| crystal | symmetry | case | observed | functional | remark | result |
|---|---|---|---|---|---|---|
| Na2NiTiO4 | P2/m, #10 | - | - | DFT-r2SCAN | - | largest spin moment on one atom 1.612 μB |
| Fe4GeSi4 | P2_1/m, #11 | - | - | DFT-PBE | - | largest spin moment on one atom 1.480 μB |
| Gd6Rh12PdHg4 | Im-3m, #229 | - | - | PBE+U | - | largest spin moment on one atom 6.930 μB |
| Na2Co2SO6 | P-1 | - | - | DFT-r2SCAN | - | largest spin moment on one atom 2.610 μB |
| LiCrS2 | C2/m, #12 | under uniaxial strain of +1% in the [001] direction, other dimensions fixed | unstrained LiCrS2 (P-3m1): ordered moment 2.26 μB (for Cr, powder neutron diffraction) | DFT-r2SCAN | - | largest spin moment on one atom 2.875 μB |
| Na4Cr3Mn3O12 | F222, #22 | - | - | PBE+U | - | largest spin moment on one atom 3.730 μB |
| Mn2Tc2O7 | I4_1/amd, #141 | - | - | PBE+U | - | largest spin moment on one atom 4.620 μB |
| Y2MnNiO6 | P-6m2, #187 | - | Y2MnNiO6 (P21/c): ordered moment 3.12 μB (for Mn, 10 K, neutron powder diffraction) | DFT-PBE | - | largest spin moment on one atom 2.971 μB |
| H4FeO2Cl2 | C2/m | +1.5% biaxial strain in the (010) plane | - | DFT-PBEsol | - | largest spin moment on one atom 3.274 μB; energy relative to the unstrained cell 0.615 meV/atom; mean in-plane stress, positive in tension 0.562 GPa |
| Ag3MnAs2O8 | C2/c, #15 | - | - | DFT-r2SCAN | - | largest spin moment on one atom 3.780 μB |
| NaCrSe2 | R-3m | +0.75% uniaxial strain along [1-100] | unstrained NaCrSe2 (R-3m): ordered moment 2.36 μB (for Cr, powder neutron diffraction) | DFT (LDA) | - | largest spin moment on one atom 3.322 μB |
| GeVFeO4 | P2_12_12_1, #19 | - | - | DFT-r2SCAN | - | largest spin moment on one atom 3.630 μB |
| CdI2-type VCl2 | P-3m1 | - | - | DFT-PBEsol | not the ground state | largest spin moment on one atom 2.611 μB |
| VCrCl6 | - | two-dimensional (2D) nanosheet, +1% in-plane uniaxial strain perpendicular to the shortest lattice vector, other dimensions fixed | - | DFT-r2SCAN | - | largest spin moment on one atom 2.952 μB |
| chromium sesquisulfide | R-3, #148 | - | ordered moment 1.82 μB (β, for Cr, 4.2 K, Cr III site) | AM05 | - | largest spin moment on one atom 2.464 μB |
| SbFeO3 | R3m, #160 | +4.5% uniaxial strain parallel to [1-100] | - | PBE+U | - | largest spin moment on one atom 4.244 μB |